MACE-MPA-0 (machine-learned potential) run on CoFeMnNi (space group P3m1) finished: atomic volume = 11 Å3/atom
PBEsol+D3 run on LiF (space group Fm-3m), +0.5% uniaxial strain along [001] finished: atomic volume = 8 Å3/atom; vs measured: unstrained LiF (Fm-3m): volume 8.17 Å³/atom (diffraction)
PET-OMat-S (machine-learned potential) run on Al3As8V3 (space group P-6) finished: atomic volume = 25 Å3/atom
PET-MAD-S 1.6+D3(BJ) (machine-learned potential) run on ordered Bi2S1.5Te1.5 (space group R3m), -1% [1-100] uniaxial strain finished: atomic volume = 30 Å3/atom
MACE-MPA-0 (machine-learned potential) run on Hf2PtZn (space group P4mm) finished: atomic volume = 18 Å3/atom
r2SCAN meta-GGA run on BiCu4In (space group P-6m2), 8 GPa finished: atomic volume = 15 Å3/atom
DFT (PBE) run on CrCsP2Se7 (space group C2), +0.5% [100] uniaxial strain finished: atomic volume = 32 Å3/atom
revPBE+D3 run on ordered Mg0.5Zn0.5Te (space group P-4m2) finished: atomic volume = 31 Å3/atom